Simulation summary

formula & space group & case & method & theoretical band gap [eV] & observed \\
\hline
CdHgZn$_{6}$S$_{8}$ & P3m1 & - & PBE0@PBE & 2.55 & - \\
SnSi$_{3}$O$_{8}$ & P2/m & +0.75% axial strain in the [001] direction & HSE06@PBE & 4.95 & - \\
BAl$_{3}$N$_{4}$ & P3m1 & - & PBE & 4.20 & - \\
CsTi$_{2}$P$_{2}$ & I4/mmm & - & PBE & 0.00 & - \\
GeSiO$_{4}$ & Cmmm & +3% (001) biaxial strain & GW (G₀W₀@PBE) & 5.10 & - \\
PtNiGe2 & P21/m & +1.5% biaxial strain in the (001) plane & MS2 & 0.00 & - \\
MnPtSe$_{2}$ & P$\bar{3}$m1 & - & PBEsol & 0.00 & - \\
KCuF3 & Pm-3m & - & PBE & 0.00 & - \\
cubic perovskite CsMgF$_{3}$ & - & - & HSE06@PBE & 9.14 & - \\
HgCo$_{5}$O$_{6}$ & P3m1 & under an applied pressure of 8 GPa & PBEsol & 0.00 & - \\
BAl$_{2}$As$_{3}$ & P3m1 & - & HSE06@PBE & 1.11 & - \\
wurtzite ZnO & P63mc & - & HSE06@PBE & 2.56 & band gap = 3.4 eV (298 K) \\
GaNbC$_{2}$ & P6$_{3}$mc & -1.5% (11$\bar{2}$0) biaxial strain & HSE06@PBE & 0.89 & - \\
GaAlNP & P3m1 & -2% biaxial strain in the (10-10) plane & LDA & 0.00 & - \\
In$_{2}$AlSb$_{2}$As & P3m1 & - & LDA & 0.00 & - \\
antifluorite Rb$_{2}$O & - & - & PBE0 & 3.65 & - \\
Ba$_{2}$ZrTiO$_{6}$ & P4/mmm & +2% axial strain in the [001] direction & PBEsol & 2.22 & unstrained Ba2ZrTiO6 (alloy, Pm-3m): band gap = 3.3 eV (diffuse reflectance) \\
zincblende InP & F$\bar{4}$3m & - & GW (G₀W₀@PBEsol) & 0.87 & band gap = 1.35 eV (300 K) \\
HfZrO$_{4}$ & Pc & -1.5% (001) biaxial strain & PBEsol & 3.99 & - \\
TiSSe & - & sheet & RPBE & 0.00 & - \\
Al$_{5}$P$_{4}$As & R3m & - & PBEsol & 1.21 & - \\
NbW$_{2}$S$_{6}$ & - & sheet, +1.2% uniaxial strain along the shortest lattice vector & PBEsol & 0.00 & - \\
KLiTaNbO$_{6}$ & C2 & - & HSE06@PBE & 5.66 & - \\
rock-salt TiN & Fm-3m & +0.5% uniaxial strain along [111] & PBE & 0.00 & unstrained TiN (rock-salt (B1), Fm-3m): band gap = 0 eV (a metal, no gap) \\